With PET-OMat-S (machine-learned potential), we obtain for trigonal Ga$_{2}$Al$_{4}$AsSb$_{5}$ (P3m1) a Voigt–Reuss–Hill shear modulus of 29.42 GPa, a polycrystalline Young's modulus (Hill) of 73.68 GPa, an elastic stiffness constant C$_{11}$ of 93.37 GPa, an elastic stiffness constant C$_{12}$ of 29.84 GPa, an elastic stiffness constant C$_{13}$ of 24.44 GPa and an elastic stiffness constant C$_{33}$ of 102.0 GPa.

With r2SCAN meta-GGA, we obtain for orthorhombic BaSr$_{5}$Si$_{2}$O$_{10}$ (Fmm2) ((001) plane strained biaxially by -2.4%) a largest Si–ligand distance in the first coordination shell of 1.635 Å and a strain perpendicular to the (001) plane of 2.304 %.

Calculations on cubic silver copper silicide AgCuSi (F$\bar{4}$3m) with HSE06 hybrid DFT (remark: doubtful: it includes the strain energy of another functional's geometry) yield a formation energy of 0.28 eV/atom.

Calculations on monoclinic Sc$_{6}$SiGe$_{2}$Se$_{3}$ (C2/m) with r2SCAN meta-GGA yield a formation energy of -1.41 eV/atom.

Calculations on Sr4Zr3PbO12 (P-1) with SevenNet-0 (machine-learned potential) yield a v$_{t}$ (polycrystal) of 3.464 km/s and a θ$_{D}$ from elastic constants of 470.8 K.

Calculations on TiIr5P (P4/mmm) with PET-OMat-S (machine-learned potential) yield a lowest zone-centre optic mode frequency (negative when imaginary) of 93.43 cm^-1.

With SevenNet-0 (machine-learned potential), we obtain for rhombohedral Ba$_{4}$As$_{2}$HBr (R$\bar{3}$m) ((0001) plane strained biaxially by +1.5%) (remark: without LO-TO splitting) a highest Γ-point phonon frequency of 617 cm^-1.

Calculations on tetragonal potassium sodium niobium oxide K$_{2}$NaNbO$_{4}$ (I$\bar{4}$) with HSE06 hybrid DFT yield a calculated VBM–CBM gap of 5.51 eV.

With DFT (PBEsol), we obtain for rhombohedral rubidium bismuth selenide RbBiSe$_{2}$ (R$\bar{3}$m) a m$_{e}$* of 0.17 m_e.

Calculations on GeSn2SiO8 (Cmm2) (on the lattice of HfSn2SiO8) with HSE06 hybrid DFT yield a calculated direct band gap of 2.551 eV.

Calculations on ordered Ba0.5Sr0.5SeO4 (R-3) with HISS+SOC yield a B$_{0}$ of 43 GPa.

With DFT (PBEsol), we obtain for CaMg2Ni2 (I4/mmm) a mean density of states in a window of roughly ±0.2 eV centred on E$_{F}$ of 0.471 states/eV per atom, a Voigt–Reuss–Hill shear modulus of 25.49 GPa, a polycrystalline Young's modulus (Hill) of 67.27 GPa, an elastic stiffness constant C$_{11}$ of 84.38 GPa, an elastic stiffness constant C$_{12}$ of 44.37 GPa and an elastic stiffness constant C$_{13}$ of 50.95 GPa.

Calculations on orthorhombic YGeNO$_{2}$ (Imma) with DFT-LDA (remark: doubtful: it includes the strain energy of another functional's geometry) yield a formation energy of -2.17 eV/atom.

With mTASK, we obtain for rhombohedral cesium thallium oxide CsTlO$_{2}$ (R$\bar{3}$m) a calculated VBM–CBM gap of 1.88 eV.

With r²SCAN0, we obtain for orthorhombic GaAl$_{2}$B$_{2}$N$_{5}$ (Imm2) (under 8 GPa pressure) a calculated VBM–CBM gap of 5.09 eV.

With MS1, we obtain for monoclinic magnesium lanthanum zirconium oxide MgLa$_{2}$ZrO$_{6}$ (C2/m) a volume of 13.3 Å3/atom.

With GFN1-xTB (tight binding), we obtain for TaSi3CGe3 (Pmm2) (remark: without LO-TO splitting) a highest Γ-point phonon frequency of 748 cm^-1.

With DFT (PBEsol), we obtain for InAl3PAs3 (Pmm2) (-3% uniaxial strain along [010], other dimensions held) (remark: without LO-TO splitting) a highest Γ-point phonon frequency of 426 cm^-1.

With DFT (PBEsol), we obtain for trigonal InAl$_{2}$As$_{2}$Sb (P3m1) (remark: without LO-TO splitting) a highest Γ-point phonon frequency of 357 cm^-1.

Calculations on PtMn (P4/mmm) (+2.25% biaxial strain in the (110) plane) with optB88-vdW yield a volume of 14.9 Å3/atom. Experimentally, unstrained PtMn (P4/mmm) has a volume of 13.79 Å³/atom (diffraction).

With optB88-vdW, we obtain for triclinic mercury gallium bromide HgGaBr$_{4}$ (P$\bar{1}$) (under 6 GPa pressure) a lowest zone-centre optic mode frequency (negative when imaginary) of 20.34 cm^-1.

Calculations on w-BN (P6$_{3}$mc) with DD-r²SCANH yield a calculated direct band gap of 10.80 eV. Measurements on BN (hexagonal (layered), P63/mmc) find a smallest direct gap of 6.42 eV (film, 300 K, photocurrent excitation spectroscopy).

With DFT-LDA, we obtain for hexagonal zinc molybdenum nitride ZnMoN$_{2}$ (P6$_{3}$mc) ((10$\bar{1}$0) plane strained biaxially by +1%) a mean density of states in a window of roughly ±0.2 eV centred on E$_{F}$ of 0.035 states/eV per atom.

With DFT (PBEsol), we obtain for In3As2S (P-3m1) (remark: without LO-TO splitting) a highest Γ-point phonon frequency of 182 cm^-1.

With DFT (PBEsol), we obtain for tetragonal lutetium lithium fluoride LuLi$_{5}$F$_{8}$ (I$\bar{4}$m2) (remark: doubtful: two programs disagree under PBEsol) a directionally averaged hole effective mass (harmonic mean) of 5.601 m_e.

With HSE06 hybrid DFT, we obtain for monoclinic Ba$_{2}$N$_{2}$Br (C2/c) a θ$_{D}$ from elastic constants of 221.8 K.

Calculations on trigonal iron cobalt germanide Fe$_{3}$Co$_{4}$Ge$_{2}$ (P$\bar{3}$m1) with PET-OMat-S (machine-learned potential) yield a lowest zone-centre optic mode frequency (negative when imaginary) of 113.0 cm^-1.

Calculations on tetragonal beryllium copper bromide BeCu$_{2}$Br$_{4}$ (I$\bar{4}$2m) with PET-OMat-S+D3(BJ) (machine-learned potential) yield an elastic stiffness constant C$_{44}$ of 19.61 GPa, a highest Gamma-point phonon wavenumber of the calculated cell of 481.4 cm^-1, a VRH Poisson's ratio of 0.329, a polycrystalline longitudinal elastic wave velocity v$_{l}$ of 3.195 km/s, a v$_{t}$ (polycrystal) of 1.613 km/s and a θ$_{D}$ from elastic constants of 189.8 K.

With HSE06 hybrid DFT, we obtain for monoclinic ordered Nb$_{2}$In$_{0.5}$Ga$_{0.5}$ (C2/m) (remark: without LO-TO splitting) a highest Γ-point phonon frequency of 223 cm^-1.

With optB88-vdW, we obtain for cubic barium zirconium selenide Ba$_{6}$ZrSe$_{8}$ (Fm$\bar{3}$m) a formation energy of -2.00 eV/atom.

Calculations on orthorhombic strontium nickel ruthenium silicide SrNiRuSi$_{2}$ (F222) with HSE06 hybrid DFT yield a calculated VBM–CBM gap of 0.00 eV.

With PET-OMAD-S (machine-learned potential), we obtain for orthorhombic ScMo$_{5}$ intermetallic (Cmmm) a B$_{0}$ of 203 GPa.